{"formula": "ordered MgSe0.25Te0.75", "sg": "No. 121", "xc": "r²SCAN", "theoretical Eg^dir [eV]": 2.875}
{"formula": "ordered Mg0.25Zn0.75S0.5Te0.5", "sg": "No. 5", "case": "+1.6% [100] uniaxial strain", "xc": "mBEEF", "theoretical Eg^dir [eV]": 2.300}
{"formula": "Cu3TaSe4", "sg": "No. 215", "case": "cell parameters taken from Cu3AsSe4", "xc": "GW (G0W0 from PBE)", "theoretical Eg^dir [eV]": 1.271}
{"formula": "ordered K0.5Rb0.5AlSe2", "sg": "No. 6", "case": "cell parameters taken from KRbAl2S4", "xc": "HSE06", "theoretical Eg^dir [eV]": 4.067}
{"formula": "SrPbCd2O2S2", "sg": "No. 156", "case": "cell parameters taken from SrPbZn2O2S2", "xc": "LDA", "theoretical Eg^dir [eV]": 2.008}
{"formula": "3R-MoSe2", "sg": "R3m", "xc": "MGGAC", "theoretical Eg^dir [eV]": 1.524, "measured": "MoSe2 (P63/mmc): smallest direct gap 1.42 eV (bulk)"}
{"formula": "InAl4N5", "sg": "R-3m", "xc": "HSE06", "theoretical Eg^dir [eV]": 4.610, "measured": "Al0.8In0.2N (alloy, P63mc): band gap 4.24 eV (film, along c, 300 K, spectroscopic ellipsometry)"}
{"formula": "Li2HfCl6", "sg": "No. 148", "case": "-3% [11-20] uniaxial strain", "xc": "mBEEF", "theoretical Eg^dir [eV]": 4.830}
{"formula": "BaBr3", "sg": "No. 2", "xc": "HSE06", "theoretical Eg^dir [eV]": 3.047}
{"formula": "BaMgAsBr", "sg": "No. 129", "case": "-1% equibiaxial strain in (110)", "xc": "DD-r2SCANH+SOC", "theoretical Eg^dir [eV]": 2.409}
{"formula": "MgCrO4", "sg": "No. 63", "xc": "vdW-DF-cx", "theoretical Eg^dir [eV]": 2.451}
{"formula": "ordered Sc0.5In0.25Al0.25N", "sg": "No. 99", "xc": "ωB97X", "theoretical Eg^dir [eV]": 6.296}
{"formula": "SiP", "sg": "C2/m", "case": "+3% uniaxial strain along [010]", "xc": "HSE06+D3(BJ)", "theoretical Eg^dir [eV]": 0.958, "E_strain [meV per atom]": 8.598, "tension-positive uniaxial stress [GPa]": 4.720, "measured": "unstrained SiP (Cmc21): band gap 1.71 eV"}
{"formula": "ε-Bi2O3", "sg": "No. 56", "case": "-3% equibiaxial strain in (100)", "xc": "r2SCAN+D3(BJ)", "theoretical Eg^dir [eV]": 2.502, "measured": "unstrained Bi2O3 (β, tetragonal, P-421c): band gap 2.58 eV"}
{"formula": "Rb2PtSe2", "sg": "No. 71", "case": "cell parameters taken from Rb2PtS2", "xc": "HSE06", "theoretical Eg^dir [eV]": 2.806}
{"formula": "BaCaPI", "sg": "No. 160", "xc": "ωB97X", "theoretical Eg^dir [eV]": 6.811}